According to revPBE, ZnSiO3 (zinc metasilicate) [C2/m] has a volume of 10.0 Å³/atom. In the lab, ZnSiO3 (C2/c) shows a volume of 11.05 Å³/atom (diffraction).
According to LDA, a 2D sheet of ZrSSe (two layers, turned 180°, Se over S) (remark: doubtful) has an electron affinity of 5.46 eV.
At the PBEsol level, the aluminum indium gallium phosphide AlInGaP3 [Pc] (2 + 2 superlattice) shows a mean electron effective mass of 0.13 m_e.
According to vdW-DF2, a 2D sheet of TiS2 (titanium disulphide) (two layers, turned 180°, S over Ti) has a binding energy of the two layers of 0.335 J/m².